Task: estimate the optB86b-vdW result for rhombohedral Tl2SrO2 (thallium strontium oxide) in No. 166.
Answer: formation energy from the elements -1.61 eV per atom

Q: What does r2SCAN give for tetragonal Ti-Nb-Mo compound Ti2NbMo2 in No. 139?
A: The D_calc is 7.67 g/cm³, the decomposition energy (negative if stable) is 75 meV per atom, the cohesion energy is 5.44 eV per atom and the total density of states (TDOS) at E_F is 1.26 per eV per atom.

In the lab, LaPb3 (Pm-3m) shows a formation enthalpy of -229.3 kJ/mol (300 K, direct isoperibol calorimetry).
Task: estimate the r2SCAN result for L12 LaPb3 in Pm-3m.
Answer: formation energy from the elements -0.55 eV per atom

Task: estimate the r2SCAN+rVV10 result for tetragonal K2MgSnTe4 (potassium magnesium tin telluride) in No. 121.
Answer: formation energy from the elements -0.91 eV per atom

Task: estimate the r2SCAN result for triclinic Ni7CuP16 (nickel copper phosphide) in No. 2.
Answer: volume per atom 14.8 Å3/atom

Q: What does a calculation of effective masses (r2SCAN on HSE06's structure, without spin-orbit coupling) give for monoclinic GaLiSeS in No. 9?
A: The mean hole effective mass m_h* is 0.88 m_e, the conduction-band density of states effective mass is 0.33 m_e, the minimum directional electron effective mass is 0.33 m_e, the heaviest principal electron mass is 0.37 m_e, the CB to CB+1 separation ΔE at the CBM k-point is 0.54 eV and the m*_DOS,h is 1.06 m_e.

Q: What does r2SCAN give for Ti2TaC3 in Immm?
A: The total magnetic moment per atom is 0.00 μ_B/atom.

Task: estimate the r2SCAN result for Li4H in R-3m.
Answer: formation energy from the elements -0.15 eV per atom

Q: What does r2SCAN give for monoclinic Pb2GeS4 in No. 15?
A: The formation energy from the elements is -0.51 eV per atom.

Task: estimate the HSE06 result for TlTaF6 in R-3.
Answer: formation energy from the elements -3.11 eV per atom

Task: estimate the r2SCAN+rVV10 result for cubic LiSr2CoH6 (lithium strontium cobalt hydride) in No. 225.
Answer: calculated energy gap 1.40 eV

Task: estimate the r2SCAN result for tetragonal BaSrCu4As4 (barium strontium copper arsenide) in No. 99.
Answer: formation energy from the elements -0.60 eV per atom